First-principles data

At the r²SCAN+D3(BJ)-ATM level, a (11-20)-oriented surface of zirconium vanadium indium carbide (Zr3VIn2C2) (P3m1) (4.9 Å film) (remark: doubtful: it includes the strain energy of another functional's geometry) shows a surface energy of 2.1 J m⁻².

According to vdW-DF-cx, a Hg-on-Ga substitution (HgGa) (site 2 of 3) in silver gallium aluminum selenide (Ag3Ga2AlSe6) (I-4) (1 in 4) (remark: doubtful) has a total spin magnetic moment of the cell of 0.000 Bohr magnetons and a max. atomic spin moment m_s of 0.000 Bohr magnetons.

At the DFT-PBEsol level, a (110)-oriented surface of Ti2TaMn3 intermetallic (P4/mmm) (8.4 Å film) (remark: doubtful) shows a surface energy of 3.0 J m⁻².

At the r²SCAN+rVV10 level, a Ge-on-P substitution (GeP) (site 4 of 5) in GaIn5P5As (P3m1) (1 in 20) shows a substitutional energy of 1.5 eV.

At the r²SCAN+SOC level, neutral interstitial N (N_{i}) in Ti6CSb2 (P-62m) (27-atom cell, from the pure elements) (remark: doubtful: it includes the strain energy of another functional's geometry) shows an E_f of -1.8 eV.

According to DFT-PBEsol, a (101)-oriented surface of Rh4CuAl5 intermetallic (P4/mmm) (11.6 Å film) has a work function Φ of 4.1 eV.

At the rVV10 level, Ba substituting for Ti in tetragonal SrTiO3 (I4/mcm) (1 in 8) shows a theoretical widest gap in the density of states around E_F of 1.416 eV and a theoretical electronic gap between occupied and empty levels of 0.053 eV. As measured, SrTiO3 (perovskite, I4/mcm) has a band gap of 3.25 eV (single crystal, 8 K, time-gated photoluminescence).

At the HSE12 level, a (10-10)-oriented surface of lanthanum copper germanide (LaCu3Ge2) (P63/mmc) (3.5 Å film) (remark: doubtful) shows a work function Φ of 3.8 eV.

According to DFT (r2SCAN), Bi substituting for Mg in MgV2O4 (I41/amd) (1 in 4) (remark: not the ground state) has a substitutional energy of 5.5 eV.

According to DFT (r2SCAN), a Sb-on-Si substitution (SbSi) in SiO2 (P6322) (1 in 12) (remark: doubtful) has a substitutional energy of 6.9 eV.

According to DFT-PBEsol, Sc substituting for La in LaFe (R-3m) (1 in 14) has a unit cell dimension a of 3.928 Å, a lattice constant c of 20.90 Å, an average bond length at the dopant site (6 nearest neighbors) of 2.743 Å and a change in cell volume per atom of -2.096 %.

At the optB86b-vdW level, a Pt-on-Ni substitution (PtNi) (site 2 of 5) in Co3Ni5Cu2 intermetallic (P3m1) (20% Pt) shows an average DOS within approximately ±0.4 eV of the Fermi level of 1.088 states/eV per atom, a DOS spin polarization near E_F of -64.42 %, a total spin magnetic moment of the cell of 7.927 Bohr magnetons and a max. atomic spin moment m_s of 1.773 Bohr magnetons.